In experiments on SiC (hexagonal, P63mc), the mean surface energy is 3 J/m².
Task: estimate the LDA result for a (001)-oriented rock-salt silicon carbide surface (12.2 Å slab).
Answer: surface energy 1.70 J/m2

Q: What does r²SCAN give for the (110) surface of SnSe2 (tin(IV) selenide) [I-42d, no. 122] (13.4 Å slab)?
A: The ionization potential is 6.32 eV.

Q: What does GGA-PBEsol give for a neutral As vacancy in InAl2P2As [P3m1] (24-atom cell, from the pure elements) (remark: doubtful)?
A: The formation energy is 1.89 eV.

Task: estimate the SevenNet-l3i5 (machine-learned potential) result for a (10-10)-oriented Zr3Te2S surface [R32, no. 155] (3.7 Å slab).
Answer: surface energy 0.75 J/m2

Experiment gives MgO (Fm-3m) an ionisation energy of 6.7 eV (MIES).
Q: What does HSE06@PBE give for the (10-10) surface of wurtzite MgO [P63mc] (11.5 Å film)?
A: The ionization potential is 6.76 eV.

Q: What does HSE06@PBE give for ordered Ge0.125Si0.875 [P-43m, no. 215]?
A: The calculated widest gap near the Fermi level is 0.960 eV and the calculated gap between filled and empty levels is 0.960 eV.

Q: What does vdW-DF-cx give for a Sb-on-Ge substitution in alpha-germanium monotelluride [R3m, no. 160] (1 in every 16 substituted) (remark: doubtful)?
A: The substitution energy is 0.57 eV.

Q: What does LDA give for a (11-20)-oriented R8 germanium surface (film thickness: 12.5 Å, termination: H)?
A: The electron affinity is 3.79 eV.

Q: What does SevenNet-l3i5+D3(BJ) (machine-learned potential) give for a Bi-on-Se substitution (site 2 of 2) in ordered AlTe0.25Se0.5S0.25 [P3m1, no. 156] (1 in every 8 substituted)?
A: The substitution energy is 2.32 eV.

Task: estimate the SevenNet-0 (machine-learned potential) result for Pt6CoPdSi8 [Pm, no. 6].
Answer: shear modulus (Hill average) 32.39 GPa, Young's modulus (Hill average) 91.08 GPa, highest zone-centre vibration of the computed cell 356.5 cm⁻¹, energy of mixing from Pt3PdSi4 and Pt3CoSi4 in the P21/m structure 1.471 meV/atom, Poisson's ratio (Hill average) 0.406 and longitudinal speed of sound in a polycrystal 4.334 km/s

Q: What does SCAN give for ordered Na0.5Li0.5Se0.25S0.75 [P3m1, no. 156] (remark: doubtful: it includes the strain energy of another functional's geometry)?
A: The energy of mixing from NaLiS2 and NaLiSe2 in the P3m1 structure is -3.892 meV/atom.

Task: estimate the GGA-PBE result for ordered Hf2.5Zr0.5N4 [I-4, no. 82].
Answer: formation energy -1.68 eV/atom

Task: estimate the r²SCAN result for a Hg-on-In substitution (site 1 of 2) in ordered In0.4Ga0.2Al0.4Sb [Cm, no. 8] (Hg doping level: 16.7%).
Answer: lattice constant a 14.82 Å, lattice constant b 4.438 Å, lattice constant c 10.94 Å, mean distance from the doped site to its 4 nearest neighbours 2.788 Å and change in volume per atom -0.370 %

Task: estimate the GGA-PBEsol result for Fe4Pt5Ni7 [Cmm2, no. 35].
Answer: magnetic moment 1.20 μB/atom

Q: What does SevenNet-l3i5 (machine-learned potential) give for a neutral Pd vacancy (next to 3 Ag, 3 Pd and 5 Sn) in Pd2AgSn2 [P3m1] (30-atom cell, from the pure elements)?
A: The formation energy is 0.84 eV.

Q: What does GGA-PBEsol give for In2AlPSb2 [Cm, no. 8] (remark: doubtful: the gap is so narrow that the bands may be inverted)?
A: The electron effective mass is 0.04 m_e.

Q: What does optB88-vdW give for NbW2MoS8 [P-6m2, no. 187]?
A: The formation energy is -1.14 eV/atom.

Q: What does GGA-PBE give for a film with its surfaces parallel to the (001) planes of VO2 (vanadium dioxide) (~7 Å thick, outermost V replaced by Mn)?
A: The work function is 4.78 eV.

Task: estimate the LDA result for a neutral vacancy on the P sublattice in cubic zirconium monophosphide (phosphorus-rich, 32 atoms/cell) (remark: doubtful: it includes the strain energy of another functional's geometry).
Answer: formation energy 2.99 eV

Task: estimate the WC result for a (0001)-oriented Na3As-type rubidium arsenide surface (10.9 Å slab).
Answer: ionization potential 0.84 eV

Task: estimate the MACE-MPA-0 (machine-learned potential) result for Ba3Zn3P2TeO14 [P321, no. 150].
Answer: formation energy -2.37 eV/atom

Q: What does r²SCAN give for the (100) surface of MoNi3 [Pmmn] (6.3 Å film) (remark: doubtful: it includes the strain energy of another functional's geometry)?
A: The surface energy is 2.48 J/m2.

Experimentally, Ga2AlN3 (alloy, P63mc) has a band gap of 4.09 eV (film, photoluminescence peak).
Task: estimate the PBE0@PBE result for Ga2AlN3 [P3m1, no. 156].
Answer: calculated smallest direct gap 4.292 eV

Q: What does MACE-MPA-0 (machine-learned potential) give for MgCdZnO3 [Cm, no. 8]?
A: The volume is 13.8 Å³/atom.

Task: estimate the AM05 result for a neutral In-on-Ca antisite in CaIn2As2 [P6_3/mmc, no. 194] (30-atom simulation cell) (remark: doubtful).
Answer: net spin moment of the cell 0.000 μB and largest spin moment on one atom 0.000 μB

Q: What does SevenNet-0 (machine-learned potential) give for Ca4Li5Al3 [P2/m, no. 10]?
A: The transverse speed of sound in a polycrystal is 2.786 km/s and the elastic Debye temperature is 319.9 K.

Q: What does GGA-PBE give for a neutral Mg interstitial in β-NaFeO2-type magnesium silicon nitride (32-atom supercell, elemental reference states) (remark: doubtful: it includes the strain energy of another functional's geometry)?
A: The formation energy is 7.73 eV.

Task: estimate the PET-OMat-S+D3(BJ) (machine-learned potential) result for a (101)-oriented tetragonal cuprous mercuric iodide surface (16.7 Å slab).
Answer: surface energy 0.26 J/m2

Task: estimate the GGA-PBE result for a 2D slab of 2H-tungsten telluride [P6_3/mmc, no. 194] (1 monolayer).
Answer: electron affinity 3.56 eV

Q: What does PBE+D3 give for SrHBr (strontium hydride bromide) [P4/nmm, no. 129] (remark: doubtful: it includes the strain energy of another functional's geometry)?
A: The formation energy is -1.59 eV/atom.

Q: What does GGA-PBEsol give for a Bi-on-Te substitution (next to 3 Ge) in a sheet of GeSb2SeTe3 (1 in every 12 substituted) (remark: doubtful)?
A: The work function is 4.31 eV.

Q: What does PBE0@PBE give for a 2D slab of alpha-bismuth triselenide (number of layers: 2)?
A: The electron affinity is 4.68 eV.